Computed values

With HSE06, we obtain for Sc_Ga (2-fold site) in FeGa3 [P42/mnm, tetragonal] (substituted fraction x = 1/24) (remark: doubtful: it includes the strain energy of another functional's geometry) a substitution energy of -0.05 eV.
With PBEsol, we obtain for V_Ni⁰ (site 4 of 4) in La3Ni8Sn [Cm, monoclinic] (36-atom simulation cell) a density of states within about 0.4 eV of the Fermi level of 0.743 states/eV per atom.
With r2SCAN+D3(BJ), we obtain for a 2D slab of TiMoSe4 [C2/m, monoclinic] (1-layer slab) an energy of formation of -0.79 eV/atom.
Calculations on Hf2ZrSn2S10 [Cm, monoclinic] with LDA (remark: doubtful: the gap is so narrow that the bands may be inverted) yield a mean electron mass of 0.52 m_e.
With r2SCAN+D3(BJ), we obtain for a 2D slab of HRhS2 [Pmn21, orthorhombic] (3 ML) a mean electron mass of 0.24 m_e.
Calculations on the Mn2CoAl(110) surface [P4mm, tetragonal] (8.0 Å thick film) with PBEsol (remark: doubtful) yield a work function of 4.87 eV.
With MS0, we obtain for Mg2Hf3ZrIn2 [Fmmm, orthorhombic] a computed band gap of 0.00 eV.
Calculations on a 2D slab of InSbSe3 [Cmc21, orthorhombic] (2 ML) with r2SCAN+D3(BJ) yield a computed smallest direct gap of 1.101 eV. When bulk InSbSe3 (Pnma) is measured, the band gap is 0.92 eV (optical measurement).
With r2SCAN+rVV10, we obtain for Se_Br in WOBr2I2 [C2/m, monoclinic] (substituted fraction x = 1/10) a density of states within about 0.4 eV of the Fermi level of 0.288 states/eV per atom.
Calculations on V3Mo2Ru [Cmmm, orthorhombic] with r2SCAN+D3(BJ)-ATM yield an energy of formation of -0.25 eV/atom.
With HSE06, we obtain for Zr4Ti7VMo4 [I4mm] (close pair) a density of states within about 0.4 eV of the Fermi level of 1.095 states/eV per atom.
Calculations on the Co4Ga3Al(110) surface [P4/mmm, tetragonal] (8.0 Å thick film) with SevenNet-0 (machine-learned potential) yield a surface energy of 1.58 J/m2.